DFT results

| Formula | Space group | Case | Functional | Remark | E_vac − EF [eV] | lab value |
|---|---|---|---|---|---|---|
| AlB2-type MgB2 | P6/mmm | (11-20) slab, 10.6 Å film | PW91 | - | 4.47 | - |
| beryllium titanium boride BeTiB | P-6m2 | (11-20) slab, 9.8 Å film | rSCAN | - | 4.41 | - |
| Cu-Ni-Sn compound Cu2NiSn | Pmmn | (100) slab, 4.3 Å film | GGA-PBEsol | - | 4.58 | - |
| La-Sc compound La3Sc | P63/mmc | (0001) slab, 11.3 Å film | DFT-LDA | - | 3.59 | - |
| ZnK4CSe | R3m | (11-20) slab, 8.3 Å film | GGA-PBEsol | doubtful | 1.44 | - |
| Lu-Zr-Au compound LuZrAu4 | C2/m | (100) slab, 13.3 Å film | r²SCAN | - | 4.88 | - |
| Fe | Fm-3m | (110) slab, 4.8 Å film | GGA-PBEsol | doubtful | 4.66 | Fe (phase not stated): work function = 4.5 eV (single crystal, (110) face, stepped surface) |
| hafnium zirconium nitride HfZrN2 | C2/m | (010) slab, 8.1 Å film | revPBE | - | 2.62 | - |
| strontium gold silicide SrAuSi3 | I4mm | (100) slab, 4.4 Å film | BLYP | - | 3.69 | - |
| C | Fmmm | 2D slab, 1 layer | GGA-PBEsol | doubtful | 4.44 | C (graphene, P63/mmc): work function = 4.6 eV (monolayer) |
| fluorite-type CuAl2 | Fm-3m | (110) slab, 10.1 Å film | GGA-PBEsol | - | 4.56 | - |
| petříčekite (CuSe2) | - | (010) slab, 15.3 Å film | GGA-PBE | - | 4.99 | - |
| NaTl-type CdLi | - | (111) slab, 11.5 Å film | BLYP | - | 3.54 | - |
| BGaAlP3 | Imm2 | (010) slab, 5.4 Å film | GGA-PBEsol | - | 5.24 | - |
| Ni2GeSi | P21/m | (001) slab, 11.3 Å film | GGA-PBE | - | 4.25 | - |
| TaNbAsP | Imm2 | (100) surface, 5.0 Å film | DFT-LDA | - | 4.84 | - |
| Au-Bi compound Au3Bi | Pmmn | (100) slab, 11.6 Å film | revPBE | - | 4.47 | - |
| B2 AlRu | Pm-3m | (110) surface, 10.6 Å film | GGA-PBEsol | - | 4.82 | - |
| LaRu3SiSb | P-6m2 | (11-20) surface, 5.7 Å film | GGA-PBE | - | 3.98 | - |
| B20 SnRh | - | (001) slab, 5.1 Å film | r²SCAN | - | 4.41 | - |
| 1T-PtSe2 | P-3m1 | sheet, 3 layers | optB88-vdW | - | 4.94 | - |
| Au-Ni-Sn compound AuNiSn | - | (001)-oriented film, about 12 Å thick, with Sb for the outermost Sn | GGA-PBEsol | - | 4.71 | - |
| platinum nickel silicide PtNiSi2 | - | (110)-oriented film, about 9 Å thick, with Ir for the outermost Ni | GGA-PBEsol | - | 5.05 | - |
| 4H-Ge | P63/mmc | (0001) slab, 20.0 Å film, hydrogen-capped | GGA-PBE | - | 4.28 | - |
| VNbAsP | Imm2 | (100) slab, 8.3 Å film | GGA-PBE | - | 4.53 | - |
| CdH2O2 | - | O-site N (NO) in a sheet, 1 in 14 | GGA-PBEsol | doubtful | 3.62 | - |
| lanthanum palladium germanide LaPd2Ge2 | I4/mmm | (100) slab, 4.3 Å film | GGA-PBEsol | - | 4.07 | - |
| zirconium nitride ZrN | P63/mmc | (10-10) slab, 11.0 Å film | WC | - | 3.37 | ZrN (Fm-3m): work function = 3.9 eV |
| tungsten molybdenum silicide W2MoSi6 | C222 | (001) slab, 6.6 Å film | WC | - | 4.35 | - |
| C11b NbSi2 | I4/mmm | (001) slab, 4.1 Å film | GGA-PBEsol | - | 4.49 | NbSi2 (P6222): work function = 4.18 eV (298 K) |
| Nb-Ru-Al compound NbRuAl2 | I-4m2 | (100) slab, 3.9 Å film | GGA-PBE | - | 3.95 | - |
| cesium palladium platinum selenide Cs2PdPt2Se4 | Fmmm | (110) slab, 11.4 Å film | r²SCAN | - | 4.05 | - |